Rh2ZnIn in P4/mmm, -1% biaxial strain in the (110) plane
functional: PET-OMat-S (machine-learned potential)
lowest optical phonon at the zone centre (negative if imaginary): 120.4 cm⁻¹

monoclinic Fe₆Co₄NiPd in C2/m
functional: r2SCAN meta-GGA
remark: doubtful: it relaxed to a cell whose proportions differ from the given one's by over 8%
volume: 12 Å³ per atom

trigonal Al₂BP₃ in P3m1, (0001) biaxial strain, ε_∥ = -1.5%, ε_⊥ = 0
functional: AM05
theoretical band gap: 0.8 eV

rhombohedral cesium hexafluoroaurate (CsAuF₆) in R-3, biaxial ε_∥ = -2%, (10-10) plane
functional: r2SCAN meta-GGA
lattice constant c: 7.812 Å
density: 5.326 g/cm³
mean distance to the nearest neighbour: 2.054 Å
shortest distance from F to its first shell of neighbours: 1.910 Å
longest distance from F to its first shell of neighbours: 1.911 Å
strain normal to the (10-10) plane: 1.180 %
lab value: unstrained CsAuF6 (R-3): c = 8 Å (powder XRD)

rhombohedral Sc₃Al₂AgSe₈ in R3m
functional: DD-RSH-CAM+SOC
theoretical smallest direct gap: 1.182 eV

InGa4As2Sb3 in Imm2
functional: MACE-MPA-0+D3(BJ) (machine-learned potential)
lowest optical phonon at the zone centre (negative if imaginary): 41.07 cm⁻¹

MgAuCuSn in F-43m
functional: PET-OMat-S (machine-learned potential)
lowest optical phonon at the zone centre (negative if imaginary): 66.37 cm⁻¹

trigonal In₃Ga₃N₄Sb₂ in P3m1
functional: DFT-LDA
density of states within about 0.4 eV of the Fermi level: 0.217 states/eV per atom

tetragonal CSi₅ in I-4m2
functional: r2SCAN meta-GGA
remark: metallic, and in good metals electrons carry most of the heat; the lattice part leaves out scattering by electrons, so may be too high
lowest optical phonon at the zone centre (negative if imaginary): 141.2 cm⁻¹
mean lattice thermal conductivity at 300 K: 46.54 W/(m K)
lattice thermal conductivity across the c axis at 300 K: 51.01 W/(m K)
mean lattice thermal conductivity at 300 K with a single isotope of each element: 48.09 W/(m K)

Hf₂AlN MAX phase
functional: r2SCAN meta-GGA
phonon-limited resistivity at 300 K: 19 μΩ cm

trigonal SnPt₂S₄Se₂ in P3m1
functional: r2SCAN+rVV10
hole mass (harmonic mean over directions): 1.319 m_e

tetragonal NaCuC₂ in P4/mmm, (110) biaxial strain, ε_∥ = +2%, ε_⊥ = 0
functional: r2SCAN+D4
remark: doubtful
mean electronic relative permittivity: 4.375
long-wavelength refractive index (mean over directions): 2.092

IrO2 in Pa-3
functional: DFT (PBEsol)
density of states within about 0.4 eV of the Fermi level: 0.612 states/eV per atom

cubic PdAg₃N in Pm-3m
functional: DFT (PBEsol)
lowest optical phonon at the zone centre (negative if imaginary): 92.91 cm⁻¹

hexagonal Si₃Sb₄ in P6₃/m
functional: BEEF-vdW
formation energy: 0.4 eV per atom

MgMnC2O6 in R-3, -1% biaxial strain in the (10-10) plane
functional: HSE06 hybrid DFT
volume: 10 Å³ per atom